Computed values

Formula; Symmetry; System; Method; Volume [Å3/atom]; experiment
scheelite-type CaWO4; -; -; r2SCAN; 13; volume 13.03 Å³/atom (diffraction)
Mg2TiO4; P-3m1, No. 164; -; optB86b-vdW; 11; -
Na3InP2; Ibam, No. 72; (001)-plane biaxial strain: -2%; r2SCAN; 24; unstrained Na3InP2 (P21/c): volume 22.15 Å³/atom (diffraction)
LaPdCu2; R3m, No. 160; -; WC; 19; -
Al5AsSb4; R3m; +1% uniaxial strain along [1-100]; r2SCAN; 28; -
YZnPO; R-3m, No. 166; -; PET-MAD-S 1.6+D3(BJ) (machine-learned potential); 16; -
Ge3C4; R3m, No. 160; -; PET-OMat-S (machine-learned potential); 12; -
BaAgSn3; I4mm, No. 107; -; HISS; 29; -